DFT results

Crystal	Space group	Case	Functional	Remark	Result	expt.
Hf2Mo3Si4	P21/c	(010) surface, 6.7 Å film	HSEsol	doubtful: it includes the strain energy of another functional's geometry	γ_surf 2.60 J/m2	-
PdLi2Br6	P-31m, #162	nanosheet, 3 layers	TASK	-	IP 7.52 eV	-
Al4AuPd3Ca2	P-4m2, #115	Na-for-Ca substitution (NaCa), 1 in 8	HSE06	-	density of states within about 0.4 eV of the Fermi energy 0.379 states/eV per atom	-
Cs2KNiF6	Fm-3m	-	r2SCAN	doubtful: the run may have ended in a false, metastable or unconverged electronic or spin state	unit-cell parameter a 8.964 angstrom; density 4.404 g/cm^3; mean nearest-neighbour (NN) spacing 2.234 angstrom; minimum atomic pair distance r_min 1.914 angstrom	a = 8.93 Å (powder)
Ti2SnPtS8	P3m1	neutral Ti vacancy (site 1 of 2), 36-atom cell	rev-vdW-DF2	doubtful: the moment doesn't fit the electron count, so bands are partly filled on this k-mesh	total spin magnetic moment of the cell 0.623 Bohr magnetons; max. atomic spin moment m_s 0.062 Bohr magnetons	-
Cu2AgY3	P4/mmm, #123	(110) facet, 7.4 Å film	MACE-MPA-0 (machine-learned potential)	-	γ_surf 0.95 J/m2	-
VIr5	Cmmm	(100) surface, 5.7 Å film	MACE-MPA-0 (machine-learned potential)	-	γ_surf 2.96 J/m2	-
Rh6YSi4	P-6m2, #187	neutral Rh monovacancy (VRh) (4-fold site), 33-atom cell	HSE06	-	density of states within about 0.4 eV of the Fermi energy 0.264 states/eV per atom	-
Pd7SnSb2	Fmmm	Cd substituting for Sb, 1 in 6	r2SCAN	-	unit-cell parameter a 5.692 angstrom; unit cell dimension b 5.695 angstrom; c 22.09 angstrom; mean dopant-site bond length (CN = 8) 2.747 angstrom; change in average atomic volume -0.178 %	-
Ba2CaTeO6	Fm-3m	(110) surface, 8.9 Å film	HSE06	-	theoretical band-gap energy 3.65 eV	-
SnPd2Y	P6_3/mmc, #194	(10-10) facet, 11.8 Å film	r2SCAN	-	γ_surf 1.50 J/m2	-
cadmium germanium phosphide chalcopyrite	-	-	r2SCAN	-	B_0 74 GPa	-
lithium stannate	Cmc2_1, #36	(100) facet, 10.1 Å film	PBEsol	-	mean nearest-neighbour (NN) spacing 1.912 angstrom; slab thickness between the outermost nuclei 8.437 angstrom; minimum atomic pair distance r_min 1.847 angstrom	-
Sc2SiS	-	(11-20) slab, about 7 Å thick ({110} on the underlying cubic axes), with Y for the outermost Sc	mTASK	-	E_vac − E_F 2.99 eV	-
AlInV4C2	P-6m2, #187	(11-20) facet, 5.9 Å film	HSE06	doubtful: it includes the strain energy of another functional's geometry	γ_surf 2.58 J/m2	-
Pt9TaY2	P4/mmm, #123	Zr-for-Y substitution (ZrY), 1 in 4	PBEsol	-	ΔE_sub -0.16 eV	-